Computed values

r²SCAN predicts that Zr4O5N2 [Cc] has a shear modulus of 103 GPa and a modulus of elasticity of 265 GPa.
r²SCAN predicts that the (100) facet of AlZnRu2Sc4 [P4/mmm] has a surface energy per unit area of 1.58 J/m2.
HSE predicts that Ir2SnSrO6 [C2/m] has a calculated E_gap of 3.08 eV.
HSE gives Cd2AgTlTe4 [Pmn21] a calculated E_gap of 0.75 eV.
GGA-PBEsol predicts that La2Zn3Al5 [P4mm] has a shear modulus of 53 GPa and a modulus of elasticity of 130 GPa.
r²SCAN gives the (11-21) facet of FeMnS2 [P-3m1] a workfunction of 4.91 eV.
r²SCAN+rVV10 predicts that Na2H [Ibam] has a lowest principal plasma energy of 2.00 eV, a middle principal plasma frequency normalised by the highest of 0.61, a solar absorptance αs (flat surface) of 49 %, a T_vis (daylight, 10 nm thick film) of 71 %, a plasmonic figure of merit −ε′/ε″ at 1550 nm of 1.09 and an optical reflectivity at a wavelength of 1550 nm of 57 %.
r²SCAN+rVV10 gives BeSiS3 [C2221] a theoretical density of 2.46 g/cm3, a formation energy ΔEcp relative to the most competing phases of 37 meV/atom and an E_coh of 4.49 eV/atom.
Boltzmann equation in r²SCAN, with Ba's mass set to 87.6 predicts that NbAlBa2O6 [Fm-3m] (temperature: 600, mass of: Ba, mass: 87.6) has a κl,avg (600 K, BTE, r2SCAN, mass of one element modified) of 4.35 W m-1 K-1, a phonon thermal conductivity κph in the highest-κ direction at 600 K, from the Boltzmann equation with r2SCAN and a modified mass for one element of 4.35 W m-1 K-1, a lattice thermal conductivity along the least conductive direction at 600 K (BTE, r2SCAN, one element's atomic mass modified) of 4.35 W m-1 K-1, a r2SCAN-BTE phonon thermal conductivity anisotropy factor (highest/lowest direction) at 600 K after changing the atomic mass of one element of 1.00, a mean phonon thermal conductivity of the isotopically pure crystal at 600 K from the Boltzmann transport equation in r2SCAN, with the mass of one element altered of 4.36 W m-1 K-1 and an average phonon linewidth-to-frequency ratio at 600 K from the r2SCAN Boltzmann transport equation with the mass of one element modified of 4.80 %.
HSE gives BiBO3 [Cc] an average volume per atom of 13.0 Å^3/atom. When BiBO3 (P21/c) is measured, the volume is 13.07 Å³/atom (diffraction).
Boltzmann equation in r²SCAN+rVV10 gives ScOI [C2/m] (temperature: 300) an average lattice thermal conductivity at 300 K from the Boltzmann transport equation with r2SCAN of 3.94 W m-1 K-1, a lowest directional κL at 300 K (r2SCAN, phonon BTE) of 0.74 W m-1 K-1, a r2SCAN+rVV10 anisotropy ratio (max/min) of the lattice thermal conductivity at 300 K of 9.3, a r2SCAN+vdW average phonon linewidth-to-frequency ratio at 300 K of 1.9 % and a wave-like tunneling fraction of the lattice thermal conductivity at 300 K from the Boltzmann transport equation with r2SCAN of 5.00 %.
HSE gives NbTa4Ti3Gd4Ca3NaO28 [P1] a calculated min. direct gap of 4.49 eV.
r²SCAN+U predicts that Fe2OF3 [Amm2] has a compression modulus of 134 GPa.
r²SCAN+rVV10 gives PtNiP4 [P21/c] a magnetic moment per atom of 0.00 Bohr magnetons per atom.
r²SCAN predicts that L12 TiZn3 [Pm-3m] has an average volume per atom of 14.6 Å^3/atom. Measurements on it find a volume of 15.20 Å³/atom (diffraction).
AMSET without the carriers' screening of phonons (r²SCAN's bands fitted to HSE06's, with spin-orbit coupling) gives alpha-GeTe (temperature: 300, bands: hse06, carriers: electrons, doping: 19) a relative contribution of polar optical phonons to electron scattering in the pure crystal at 300 K of 65 %, an inverse electron lifetime due to polar phonons in the impurity-free crystal at 300 K of 12.1 per ps, an electron conductivity σn at 300 K (10¹⁹ electrons/cm³, AMSET) of 737 S/cm and a S (AMSET, ne = 10¹⁹ cm⁻³, T = 300 K) of -199 μV K⁻¹.